Calculations on Al1 K1 O4 Si1 (I-4) (-0.5% isotropic strain within the (001) plane) with PET-MAD-S 1.6 (machine-learned potential) yield a volume per atom of 15 A^3/atom. Measurements on unstrained Al1 K1 O4 Si1 (P63) find a volume of 14.35 Å³/atom (diffraction).